[SevenNet-l3i5 (machine-learned potential)] Ba₂RuAlO₆ (Fm-3m, cubic), +3% [110]/[001] shear strain (remark: not the ground state): strain energy = 3.823 meV/atom, shear stress τ = 3.195 GPa
[DFT (LDA)] Sc₂SbTe (P4/mmm, tetragonal): electronic DOS in a window of about ±0.2 eV centered on the Fermi energy = 0.464 states/eV per atom, average electron speed at the Fermi level = 5.636 10⁵ m/s, ΔE relative to R-3m = 2.65 meV/atom
[rVV10] ScInS₃ (P2₁/m, monoclinic), -0.75% uniaxial strain parallel to [010]: min. optical phonon freq. at Γ (imag. as negative) = 29.19 cm^-1
[HISS] K4AuI2Cl (P2/m): theoretical bandgap energy = 3.81 eV
[DFT-PBEsol] alumina (P6₃/mmc, hexagonal) (remark: without LO-TO splitting): highest Γ-point phonon frequency = 841 cm^-1; vs experiment: Al2O3 (corundum, R-3c): highest zone-centre phonon = 751 cm⁻¹ (ceramic, Raman backscattering)
[RPA@r²SCAN] NaClF₂ (R-3m, rhombohedral): E_form = -1.70 eV per atom
[PET-OMat-S (machine-learned potential)] SrPdIrGe₂ (I-4m2, tetragonal): isotropic shear modulus μ (Hill approximation) = 23.74 GPa, isotropic Young's modulus in the Voigt–Reuss–Hill (VRH) scheme = 64.06 GPa, elastic stiffness c11 = 124.3 GPa, elastic stiffness c12 = 24.69 GPa, elastic stiffness c13 = 59.64 GPa, elastic stiffness c33 = 102.1 GPa
[DFT (LDA)] Mo₂Pt₂Se₇Te (P3m1, trigonal): electronic DOS in a window of about ±0.4 eV centered on the Fermi energy = 0.548 states/eV per atom
[vdW-DF2] Cu3Au-type HfPt₃: E_form = -1.03 eV per atom; vs experiment: HfPt3 (P63/mmc): formation enthalpy = -513 kJ/mol (298 K)
[GFN1-xTB (tight binding)] In3Ga2Al2P7 (I-4m2): elastic stiffness c44 = 39.93 GPa, Poisson's ratio (Voigt–Reuss–Hill average) = 0.306, empirically predicted hardness H_V = 4.792 GPa, polycrystalline longitudinal elastic wave velocity v_l = 5.474 km s⁻¹, speed of sound (shear waves, polycrystal) = 2.892 km s⁻¹, θ_D from elastic constants = 335.6 K
[DFT-PBEsol] strontium indate (C2, monoclinic): E_form = -1.90 eV per atom
[DFT (LDA)] NaTlCdS₂ (C2/m, monoclinic): E_form = -0.77 eV per atom
[DFT-r2SCAN] LiNbO3-type magnesium titanate, uniaxial [0001] strain of -1.5%, laterally clamped: nearest-neighbor distance averaged over all atoms = 1.892 angstrom, shortest Ti nearest-neighbour distance = 1.858 angstrom, largest Ti–ligand distance in the first coordination shell = 1.858 angstrom
[DFT-HSE06] silica (P6₃22, hexagonal), +2.4% uniaxial strain parallel to [0001]: theoretical bandgap energy = 7.26 eV; vs experiment: unstrained SiO2 (phase not stated): band gap = 9.0 eV (indirect)
[r²SCAN+D4] barium hexafluorosilicate (Fm-3m, cubic) (remark: without LO-TO splitting): highest Γ-point phonon frequency = 710 cm^-1
[HISS+SOC] SnMoS₄ (Cm, monoclinic): electronic DOS in a window of about ±0.2 eV centered on the Fermi energy = 0.231 states/eV per atom